Computed values

Compound  Symmetry  Case  Functional  Remark  Result  expt.
ScAlO3  P21/m  (010) surface, 6.5 Å film  r²SCAN+rVV10  -  surface energy 1.8 J/m²  -
ferroelectric orthorhombic ZrO₂  -  -  rigid-ion Morse (force field)  -  volume 11 Å³ per atom  volume = 11.28 Å³/atom (diffraction)
HfPtAl  P-62c, hexagonal  neutral missing Hf atom, supercell of 36 atoms  r²SCAN  -  density of states within about 0.4 eV of the Fermi level 0.423 states/eV per atom  -
ZrPdSn  P6₃/mmc, hexagonal  neutral missing Pd atom, supercell size: 36 atoms, reference: pure elements  r²SCAN+SOC  -  defect formation energy 1.4 eV  -
Rh3Cu  I4/mmm  (100) surface, 3.7 Å film  r²SCAN  -  work function 5.1 eV  -
TiIr₅  Cmmm, orthorhombic  (100) surface, 7.6 Å thick film  HISS  -  work function 5.1 eV  -
Fe₆Ga₂Al  C2/m, monoclinic  (100) surface, 5.9 Å thick film  HSE  -  net moment 1.9 μB per atom  -
Nb₅Mo₄Ru  P4/mmm, tetragonal  -  GGA-PBEsol  -  elastic constant C33 414.6 GPa; elastic constant C44 70.86 GPa; Poisson's ratio (Hill average) 0.331; longitudinal speed of sound in a polycrystal 6.042 km/s; transverse speed of sound in a polycrystal 3.036 km/s; elastic Debye temperature 400.9 K  -
4H-SnS2  P63mc  Rh substituting for Sn, 1 in 8  OFR2  doubtful: it includes the strain energy of another functional's geometry  substitution energy 0.4 eV  -
Cs₂ZnSi  Cmcm, orthorhombic  (010) surface, 7.8 Å thick film  HSE12s  doubtful: it includes the strain energy of another functional's geometry  surface energy 0.2 J/m²  -
Sc₂InN₃  P2/m, monoclinic  -  GGA-PBEsol  -  calculated widest gap near the Fermi level 0.761 eV; calculated gap between filled and empty levels 0.761 eV  -
Rh₂ZnGe  P4/mmm, tetragonal  (110) surface, 4.2 Å thick film  GGA-PBEsol  -  calculated band gap 0.0 eV  -
CaHgSn  P6₃mc, hexagonal  (10-10) surface, 12.5 Å thick film  PET-OMat-S (machine-learned potential)  -  surface energy 0.8 J/m²  -
Cd₉Hg₆Te₂Se₁₃  Cm, monoclinic  two dopants in close proximity  SevenNet-l3i5 (machine-learned potential)  -  interaction energy of the pair (negative for attraction) -0.052 eV  -
ScPdGa₄  P2₁/m, monoclinic  neutral Pd-on-Ga antisite defect (6-fold site), supercell size: 24 atoms, reference: pure elements  PET-MAD-S 1.6 (machine-learned potential)  -  defect formation energy -1.1 eV  -
SnTe  P6₃/mmc, hexagonal  -  mBEEF  doubtful: it includes the strain energy of another functional's geometry  energy of formation -0.2 eV per atom  SnTe (Fm-3m): formation enthalpy = -14.5 kcal/mol, or -0.314 eV/atom (298 K)
TaRu₃  P6₃/mmc, hexagonal  (0001) surface, 4.3 Å thick film  r²SCAN  -  work function 4.6 eV  -
spinel CdIn₂O₄  -  Mg substitutional on In, 25% Mg doping  DD-RSH-CAM  -  calculated widest gap near the Fermi level 2.173 eV; calculated gap between filled and empty levels 0.000 eV; net spin moment of the cell 1 μB; largest spin moment on one atom 0.162 μB  -
AsP  P3m1, trigonal  neutral missing As atom, supercell of 36 atoms, under arsenic-rich conditions  rVV10  -  defect formation energy 1.9 eV  -
MgMnC₂O₆  R-3, rhombohedral  neutral missing C atom, supercell of 40 atoms  HSE  -  calculated widest gap near the Fermi level 2.088 eV; calculated gap between filled and empty levels 0.518 eV; net spin moment of the cell 16 μB; largest spin moment on one atom 4.608 μB  -
BeTe  F-43m, cubic  Si substitutional on Te, substituted fraction x = 1/27  GGA-PBEsol  doubtful: the moment doesn't fit the electron count, so bands are partly filled on this k-mesh  calculated widest gap near the Fermi level 1.377 eV; calculated gap between filled and empty levels 0.000 eV  undoped BeTe (zinc blende, F-43m): band gap = 2.8 eV (300 K, indirect, optical reflection)
WO₂Cl₂  Cc, monoclinic  two-dimensional crystal, 1-layer-thick film  HSE12s  -  calculated smallest direct gap 3.416 eV  bulk WO2Cl2 (Cc): band gap = 2.8 eV (UV-vis diffuse reflectance)
ScIn₄N₅  Cm, monoclinic  neutral missing In atom (site 4 of 4), supercell of 30 atoms  r²SCAN  -  net spin moment of the cell 3 μB; largest spin moment on one atom 0.730 μB  -
In₂GaSe₃  C2/m, monoclinic  neutral Ga-on-In antisite defect (next to 1 In and 3 Se), supercell size: 36 atoms, reference: pure elements  PET-OMat-S+D3(BJ) (machine-learned potential)  -  defect formation energy -0.1 eV  -
rock-salt PbPo  -  (110) surface, 11.6 Å thick film  r²SCAN  -  electron affinity 4.3 eV  -
Mg2Ga3AlO8  C2/m  neutral O vacancy (next to 1 Al, 1 Ga and 2 Mg), 28-atom cell  r²SCAN  -  calculated widest gap near the Fermi level 2.251 eV; calculated gap between filled and empty levels 2.251 eV  -
LiAuH₂  R-3m, rhombohedral  (11-20) surface, 11.0 Å thick film  HSE12  doubtful: the k-points may have missed a band edge, or a crossing of bands  calculated band gap 1.9 eV  -
Y2NiGe  P21/m  (010) surface, 8.2 Å film  r²SCAN  -  mean distance to the nearest neighbour 2.618 Å; distance between the film's outermost nuclei 6.239 Å; shortest distance between two atoms 2.485 Å  -
Fe₄Si₃Ge  Im-3m, cubic  -  SCAN  doubtful  density of states within about 0.4 eV of the Fermi level 0.391 states/eV per atom  -
Sc₃Ru₂NiSn₃  P-62m, hexagonal  (10-10) surface, 12.8 Å thick film  PET-OMat-S (machine-learned potential)  -  surface energy 1.4 J/m²  -
Mg3Sc4Rh  P4/mmm  -  r²SCAN  -  energy of formation -0.3 eV per atom  -
In₄Al₂P₃As₃  P3m1, trigonal  neutral In-on-P antisite defect (site 1 of 3), supercell of 48 atoms  LDA  doubtful  net spin moment of the cell 0.003 μB  -